Au₄Cd₅Rb₂ (Fmmm, #69), (111) surface plane
functional: DFT (r2SCAN)
surface energy: 0.43 J/m²

Na2AuBi (Cmcm)
functional: hybrid DFT (HSE06)
calculated least direct gap: 0.67 eV

FeO₆V₂ (C2/m, #12)
functional: HSE06, on the structure from r2SCAN+U, of the electrons alone, at long wavelengths
refractive index: 2.253
birefringence: 0.169

monoclinic aluminum orthoniobate
functional: Boltzmann equation in r2SCAN
share of the lattice thermal conductivity that is tunnelling between modes at 300 K by the Boltzmann equation in r2SCAN: 2.35 %
ratio of the best direction's lattice thermal conductivity to the worst's at 300 K by the Boltzmann equation in r2SCAN: 1.44
lattice thermal conductivity in its worst direction at 300 K by the Boltzmann equation in r2SCAN: 14.72 W/(m K)
mean width of the phonons, as a share of their frequency, at 300 K by the Boltzmann equation in r2SCAN: 1.32 %
mean lattice thermal conductivity in r2SCAN at 300 K: 17.06 W/(m K)
experiment: thermal conductivity = 2 W/(m K) (polycrystal, 90.6% dense, 298 K, laser flash with DSC heat capacity)

Li₂MnNiO₈P₂ (P2₁/m, #11)
functional: r2SCAN+U
remark: with a line 91% as strong at 939 cm⁻¹
frequency of the strongest infrared line: 1021 cm⁻¹

tetragonal CuO₂Sr
functional: r2SCAN+U
shear modulus: 74 GPa
Young's modulus: 185 GPa

SSi₂Te (P2₁/m, #11)
functional: DFT (r2SCAN)
density: 3.80 g/cm³
energy above competing phases: 525 meV/atom
cohesive energy: 3.45 eV/atom

Ag₂CuO₄Ru (P2/m, #10)
functional: r2SCANh
calculated least direct gap: 1.28 eV
density: 7.30 g/cm³
energy above competing phases: 2 meV/atom

F₆InK₂Na (Fm3̄m, #225), (100) surface plane
functional: DFT (r2SCAN)
remark: perhaps lowered by a distortion
surface energy: 0.54 J/m²

Co₇Fe (Im3̄m, #229)
functional: DFT (r2SCAN)
largest atomic moment: 2.99 μB
magnetisation: 2.15 T
size of the spin polarisation at Fermi level: 68 %
lead of parallel spins over the best other order: 187 meV per magnetic atom

gadolinium disilicate (P2₁/c, #14)
functional: DFT (r2SCAN)
free path beyond which half of the heat is carried at 300 K by the Boltzmann equation in r2SCAN: 21.7 nm
share of the heat-carrying phonons' scattering that is by four-phonon collisions at 300 K by the Boltzmann equation in r2SCAN: 6.7 %

Th3Au (Cmcm), (041) surface
functional: r2SCAN+rVV10
surface energy: 1.41 J/m²

CaC2-type barium dioxide
functional: PBEsol, with HSE06's band energies
acoustic phonons' share of the electrons' resistance, to the nearest 5%: 5 %
momentum relaxation time of electrons: 9 fs
electron mobility from full matrix elements, along the best axis: 35 cm²/(V s)
size of the Seebeck coefficient with 10¹⁸ electrons per cm³, by that model: 390 μV/K
electrons' density-of-states mass on HSE06's bands: 0.65 mₑ
electron mobility in the basal plane, where the crystal is tetragonal, trigonal or hexagonal: 35 cm²/(V s)

Hf₂O₆Ti (Pbcn, #60)
functional: r2SCANh, of the electrons alone, at long wavelengths
refractive index: 2.180
birefringence: 0.091

hexagonal zinc metatitanate, temperature: 600
functional: DFT (r2SCAN)
lattice thermal conductivity along c at 600 K by the Boltzmann equation in r2SCAN: 2.79 W/(m K)

pseudowollastonite-type strontium metagermanate
functional: hybrid DFT (HSE06)
calculated least direct gap: 5.36 eV
experiment: SrGeO3 (cubic perovskite, Pm-3m): smallest direct gap = 3.5 eV

LiO₂Ta (P6₃/mmc, #194)
functional: r2SCAN+D4
magnetic moment: 0.00 μB per atom

AsCrSe₃ (C2/m, #12)
functional: r2SCAN+rVV10
density: 5.15 g/cm³
energy above competing phases: 55 meV/atom
cohesive energy: 3.42 eV/atom

Be₂GeN₄Si (Pc, #7)
functional: r2SCAN+rVV10
density: 4.16 g/cm³
energy above competing phases: 3 meV/atom
cohesive energy: 5.62 eV/atom

TlTaSe3 (Pnma)
functional: r2SCAN+rVV10
lattice thermal conductivity in its best direction at 300 K by the Boltzmann equation in r2SCAN: 1.74 W/(m K)

FeAlSi (I4mm)
functional: DFT (r2SCAN)
formation energy: -0.23 eV per atom

I₄NaSb (C2/m, #12)
functional: AMSET without the carriers' screening of phonons (r2SCAN's bands fitted to HSE06's, with spin-orbit coupling)
share of polar phonons in the pure crystal's scattering of holes at 600 K: 96 %
ratio of the best axis's peak power factor with holes at 600 K by AMSET to the worst axis's at that doping: 1.3
peak power factor with holes at 600 K by AMSET along the best axis: 2.0 μW/(cm K²)
conductivity with 10¹⁹ holes per cm³ at 600 K by AMSET: 1 S/cm
mobility with 10¹⁹ holes per cm³ at 600 K by AMSET: 1 cm²/(V s)

Be₂CuGaSe₄ (I4̄2m, #121)
functional: DFT (r2SCAN)
magnetic moment: 0.00 μB per atom

Co₈CuHf₃ (R3m, #160), (011̄5) surface plane
functional: DFT (r2SCAN)
surface energy: 2.53 J/m²

MgPd (P4/mmm)
functional: DFT (r2SCAN)
bulk modulus: 105 GPa

TiP-type ZrAs (P63/mmc)
functional: HSE06, intrinsic part, bands filled at 300 K
spin Hall conductivity in HSE06: -502 ħ/e S/cm
spin Hall conductivity in HSE06 with the spin along its own flow: 50 ħ/e S/cm

NSi₃Ti₅ (P6₃/mcm, #193), (0001) surface plane
functional: DFT (r2SCAN)
surface energy: 2.24 J/m²

Mo₂S₂Sb (P2₁/m, #11)
functional: DFT (r2SCAN)
density: 6.53 g/cm³
energy above competing phases: -7 meV/atom
cohesive energy: 4.55 eV/atom
states at Fermi level: 0.36 per eV per atom

NbO₅V (Pnma, #62)
functional: DD-RSH-CAM with spin-orbit coupling
calculated excess of the least direct gap over the band gap by DD-RSH-CAM: 0.03 eV

CuGe₂Hf₂ (C2/m, #12), (201̄) surface plane
functional: DFT (r2SCAN)
surface energy: 1.47 J/m²

Bi₁₂O₂₀Ru (I23, #197), (110) surface plane
functional: DFT (r2SCAN)
surface energy: 0.49 J/m²

Fe₇Mn₆ (I4/mmm, #139)
functional: DFT (r2SCAN)
volume: 12.5 Å³ per atom